Simulation summary

[PBEsol] GeS2 [#152], (0001) biaxial strain, ε = -0.75%: volume = 22.3 Å³ per atom [measured: unstrained GeS2 (I-42d): volume 22.88 Å³/atom (diffraction)]
[mBEEF] AgCuHfTi [#99]: volume = 16.5 Å³ per atom
[AM05] AlCu [#191], -2.4% [1-100] uniaxial strain: volume = 14.7 Å³ per atom [measured: unstrained AlCu (C2/m): volume 14.03 Å³/atom (diffraction)]
[r2SCAN] BIr [#129]: volume = 10.7 Å³ per atom